DFT results

Task: estimate the GGA-PBEsol result for Te3 Y8 in No. 166 (at 2 GPa).
Answer: volume 29.3 Å³ per atom

Q: What does r²SCAN give for ordered CuSn1.5Ge0.5Te3 in No. 12?
A: The volume is 26.6 Å³ per atom.

Task: estimate the GFN1-xTB (tight binding) result for Hf1 Pt8 in No. 139.
Answer: volume 18.1 Å³ per atom

Q: What does r²SCAN give for O12 Sc6 Te1 in No. 148 (at 12 GPa)?
A: The volume is 10.8 Å³ per atom.

Task: estimate the HISS result for K1 S4 Sc1 Sn1 in No. 74.
Answer: volume 25.4 Å³ per atom

Q: What does HSE give for Al1 As6 In6 P1 in No. 160 (-3% biaxial strain in the (0001) plane)?
A: The volume is 26.0 Å³ per atom.

Q: What does rev-vdW-DF2 give for C2HgN2O2 in Cmce (at 4.5 GPa)?
A: The volume is 12.8 Å³ per atom.

As measured, CoPt (P4/mmm) has a volume of 13.34 Å³/atom (diffraction).
Task: estimate the SevenNet-0 (machine-learned potential) result for L10 CoPt.
Answer: volume 13.6 Å³ per atom

Task: estimate the r²SCAN result for Ag4Ru5 in I4/mmm.
Answer: volume 15.2 Å³ per atom

Task: estimate the r²SCAN result for Cu2 O5 Sc2 Se2 Sr3 in No. 139.
Answer: volume 16.1 Å³ per atom

Task: estimate the PET-OMat-S+D3(BJ) (machine-learned potential) result for In4AlN5 in Cm.
Answer: volume 14.5 Å³ per atom

Q: What does MACE-MPA-0 (machine-learned potential) give for Cu1 Zn5 in No. 123?
A: The volume is 14.2 Å³ per atom.

Task: estimate the r²SCAN result for Ca1 Cu1 O2 in No. 11 (at 2 GPa).
Answer: volume 12.2 Å³ per atom

Q: What does r²SCAN give for Sc2Cd in I4/mmm?
A: The volume is 23.0 Å³ per atom.

Task: estimate the r²SCAN result for In5 La1 Mn1 in No. 123 (-0.5% biaxial strain in the (100) plane) (remark: doubtful).
Answer: volume 25.1 Å³ per atom

Task: estimate the HSE result for Au1 Ca1 In3 in No. 107.
Answer: volume 25.4 Å³ per atom

Q: What does MACE-MPA-0 (machine-learned potential) give for Ag2 Au3 Ba1 Mg1 in No. 5?
A: The volume is 22.0 Å³ per atom.

Task: estimate the r²SCAN result for Ba2WGaO6 in Fm-3m.
Answer: volume 13.0 Å³ per atom

Task: estimate the GGA-PBEsol result for CaZn2O3 in P3m1 (at 12 GPa).
Answer: volume 12.4 Å³ per atom

Q: What does PBEsol+D3 give for As2 Ga3 N1 in No. 119?
A: The volume is 18.4 Å³ per atom.

Q: What does r²SCAN give for ordered Sr0.5Ca0.5B2C2 in No. 124?
A: The volume is 11.3 Å³ per atom.

Q: What does MACE-MPA-0 (machine-learned potential) give for Pb7 S1 Te6 in No. 166 (at 8 GPa)?
A: The volume is 29.6 Å³ per atom.

Task: estimate the WC result for F1 K3 S1 in No. 221.
Answer: volume 24.9 Å³ per atom

Task: estimate the r²SCAN result for Lu1 Mn6 Se8 in No. 225 (remark: not the ground state).
Answer: volume 30.9 Å³ per atom

Task: estimate the SevenNet-0 (machine-learned potential) result for As1 Ga6 P2 Sb3 in No. 156.
Answer: volume 25.6 Å³ per atom

Task: estimate the PET-OMat-S (machine-learned potential) result for Ca1 Cl6 Sn1 in No. 148.
Answer: volume 28.0 Å³ per atom

Q: What does Stillinger-Weber (force field) give for ordered Cd0.5Zn0.5S0.5Se0.5 in No. 186?
A: The volume is 23.8 Å³ per atom.

Q: What does PET-MAD-S 1.6 (machine-learned potential) give for Mg1 Pb2 Se1 Sn3 Te5 in No. 8?
A: The volume is 31.9 Å³ per atom.

Task: estimate the mBEEF result for Al2 O6 Sn1 Sr1 in No. 123.
Answer: volume 10.2 Å³ per atom

Task: estimate the GGA-PBEsol result for C1 Se4 Y5 in No. 87.
Answer: volume 21.8 Å³ per atom

When AgSbTe2 (P4/mmm) is measured, the volume is 27.91 Å³/atom (293 K, diffraction).
Q: What does r²SCAN give for silver antimony telluride (AgSbTe2) in No. 38?
A: The volume is 27.9 Å³ per atom.

Task: estimate the GGA-PBEsol result for Ir1 Mn2 O4 in No. 74 (Imma order with 62% unlike pairs) (remark: not the ground state).
Answer: volume 11.0 Å³ per atom